Computed values

formula & symmetry & system & theory & remark & result & experimental value \\
\hline
MgHg$_5$S$_6$ & R32 & - & GGA-PBEsol & doubtful: it relaxed to a cell whose proportions differ from the given one's by over 8% & bulk modulus 71 GPa & - \\
MgZnLa$_2$Al$_2$ & Immm & - & PET-MAD-S 1.6 (machine-learned potential) & - & lowest Γ-point phonon frequency excluding acoustic modes (imaginary reported as negative) 72.70 cm^-1 & - \\
SrAuAs & P$\bar{6}$m2 & +2.4% (0001) biaxial strain & HSE & - & density of states within about 0.2 eV of the Fermi energy 0.082 states/eV per atom; E$_{strain}$ 15.76 meV per atom; avg. in-plane stress (+ = tension) 4.082 GPa & - \\
MnTe & F-43m & - & r²SCAN & - & cell volume per atom 32.5 Å^3/atom & MnTe (P63/mmc): volume 26.62 Å³/atom (diffraction) \\
BaPb2 & P-3m1 & - & WC & - & formation enthalpy -0.56 eV atom⁻¹ & - \\
M-Nb2O5 & I4/mmm & +1% uniaxial strain along [110] & r2SCAN+SOC & - & average electron effective mass 0.55 m_e & unstrained Nb2O5 (phase not stated): electron mass 3 m_e (density-of-states) \\
VAu$_3$ & P6$_3$/mmc & - & GGA-PBEsol & - & largest single-site spin moment (m$_{max}$) 2.228 Bohr magnetons & - \\
Ga$_4$GeSb$_2$Se & I$\bar{4}$2m & - & GGA-PBEsol & - & bulk modulus 53 GPa & - \\
LaCdPSe & R$\bar{3}$m & at the lattice parameters of LaCdPS & r²SCAN & - & C33 92.24 GPa; C44 33.91 GPa; Poisson's ratio (Voigt–Reuss–Hill average) 0.343; aggregate compressional wave velocity V$_P$ 4.223 km s⁻¹; v$_t$ (polycrystal) 2.065 km s⁻¹; elastic Debye temperature θ$_D$ 236.0 K & - \\
In4SbAs3Ge4S4 & R3m & - & PET-OMat-S (machine-learned potential) & - & formation enthalpy -0.14 eV atom⁻¹ & - \\
Cr$_4$TiSe$_8$ & P$\bar{3}$m1 & - & SevenNet-l3i5 (machine-learned potential) & - & lowest Γ-point phonon frequency excluding acoustic modes (imaginary reported as negative) -54.51 cm^-1 & - \\
CuAu-ordered CuInS$_2$ & P$\bar{4}$m2 & -1% strain applied along the [110] axis & HSE & - & computed E$_g$^dir 1.242 eV; median ħω of optical transitions 6.467 eV; E$_{strain}$ 0.383 meV per atom; uniaxial stress (tension positive) -0.443 GPa & unstrained CuInS2 (I-42d): band gap 1.55 eV (bulk) \\
ZrHfSnS$_6$ & P3m1 & - & HSE & - & computed E$_g$ 1.76 eV & - \\
Cu$_2$SrSe$_2$ & P$\bar{3}$m1 & - & HSE & - & average electron effective mass 0.15 m_e & - \\
Sn$_2$TiO$_4$ & P4$_2$/mbc & +4.5% (001) biaxial strain & PBE0 & - & computed E$_g$^dir 2.983 eV & Sn2TiO4 (P42/mbc): optical gap 1.5 eV (roughly, the onset of the photovoltage, at an unstated temperature, by surface photovoltage spectroscopy, on a powder) \\
SrPdFeAs$_2$ & F222 & - & GGA-PBEsol & - & formation enthalpy -0.63 eV atom⁻¹ & - \\
FeCo$_4$Ni$_2$ & R3m & - & SevenNet-0 (machine-learned potential) & without LO-TO splitting & highest-frequency Γ mode without LO–TO splitting 326 cm^-1 & - \\
CdHfF$_6$ & P4/mmm & - & SevenNet-0+D3(BJ) (machine-learned potential) & - & VRH shear modulus G 17.67 GPa; VRH-averaged elastic modulus E 46.26 GPa; C11 187.6 GPa; C12 22.91 GPa; C13 2.01 GPa; C33 38.40 GPa & - \\
Cu$_2$SnTe$_3$ & Cmc2$_1$ & -1% (001) biaxial strain & r²SCAN & - & longest Te bond length in the first coordination shell 2.878 angstrom; out-of-plane strain ε$_⊥$ for the (001) orientation 0.565 % & - \\
HfZnBi & I4/mmm & [110]–[001] shear strain: +3% & GGA-PBEsol & - & computed E$_g$ 0.00 eV & - \\
VBr$_3$ & C2/m & AFM, alternating (100) planes & r2SCAN+D3(BJ) & doubtful & mean distance to the closest neighbouring atom 2.501 angstrom & - \\
Mn$_4$NiGa$_5$ & P4/mmm & at the lattice parameters of Mn$_4$NiAl$_5$ & WC & - & total magnetic moment per atom 0.97 μ_B/atom & - \\
Mn6 S1 Se1 Te4 & No. 156 & - & HSE & - & total magnetic moment per atom 2.50 μ_B/atom & - \\
Be$_6$CdHgTe$_8$ & F$\bar{4}$3m & - & MACE-MPA-0 (machine-learned potential) & - & formation enthalpy -0.31 eV atom⁻¹ & - \\